{"formula": "half-Heusler CuMgSb", "case": "(001)-plane biaxial strain: +1.5%", "experiment": "unstrained CuMgSb (F-43m): volume = 19.55 Å³/atom (diffraction)", "xc": "PBEsol", "average volume per atom [A^3/atom]": 19.9}